DFT results

We ran r²SCAN on ZrO2 (space group Pbca, No. 61) and found that its calculated min. direct gap is 4.37 eV. Experimentally, ZrO2 (monoclinic, P21/c) has a smallest direct gap of 5.3 eV (electron energy loss spectroscopy).
We ran HSE06 on PtS (space group R-3c, No. 167) and found that its calculated min. direct gap is 2.01 eV, its mass per unit volume is 8.33 g cm⁻³ and its signed distance to the hull of all other phases (positive above) is 72 meV/atom. Measurements on PtS (P42/mmc) find an optical gap of 0.8 eV (300 K, direct). Measurements on PtS (cooperite, P42/mmc) find a density of 10.254 g/cm³ (298 K, X-ray diffraction).
When Bi2O3 (space group P-1, No. 2) (no spin) is calculated with r2SCAN+rVV10, the calculated min. direct gap is 2.48 eV. Experimentally, Bi2O3 (β, tetragonal, P-421c) has a band gap of 2.58 eV.
We ran r2SCAN+U on K2Na2Li2Co2O5 (space group P4_2/mnm, No. 136) and found that its calculated min. direct gap is 2.87 eV.
We ran HSE06 on ScZr3O3N3 (space group R-3) and found that its calculated min. direct gap is 3.63 eV and its calculated Eg (with SOC) is 3.55 eV.
We ran HSE06 on tetragonal CaSiO3 perovskite (space group I4/mcm, No. 140) and found that its calculated min. direct gap is 5.98 eV.
We ran HSE06 on Cs2TlErBr6 (space group P2_1/c, No. 14) (remark: 4f levels left out) and found that its calculated min. direct gap is 4.70 eV and its calculated Eg (with SOC) is 4.28 eV.
When Ti2VO6 (space group P2_1/c, No. 14) is calculated with r2SCAN+U, the calculated min. direct gap is 1.16 eV.
We ran HSE06 on Rb3SmSb2 (space group Ia-3, No. 206) (remark: 4f levels left out) and found that its calculated min. direct gap is 1.80 eV.
When Ni2HfO5 (space group Pbam, No. 55) is calculated with HSE06, the calculated min. direct gap is 1.96 eV and the mass per unit volume is 8.01 g cm⁻³.
We ran r²SCAN on Zn2MoSiN4 (space group Cm, No. 8) and found that its calculated min. direct gap is 0.55 eV.
When PtSnS2 (space group P1, No. 1) is calculated with r2SCAN+rVV10, the calculated min. direct gap is 0.26 eV.
When ZnMoF5 (space group I-4, No. 82) is calculated with r2SCAN+U, the calculated min. direct gap is 3.69 eV.
We ran HSE06 on Fe2ZrO5 (space group C2/c) and found that its calculated min. direct gap is 3.78 eV.
When Cs2GeSi (space group P-42c, No. 112) is calculated with HSE06, the calculated min. direct gap is 1.96 eV and the calculated Eg (with SOC) is 1.95 eV.
When MoOCl3 (space group P-42_1m, No. 113) is calculated with HSE06, the calculated min. direct gap is 2.43 eV, the mass per unit volume is 2.56 g cm⁻³ and the signed distance to the hull of all other phases (positive above) is -35 meV/atom. Experimentally, MoOCl3 (monoclinic, P21/c) has a density of 3.151 g/cm³ (single crystal, X-ray density, X-ray diffraction).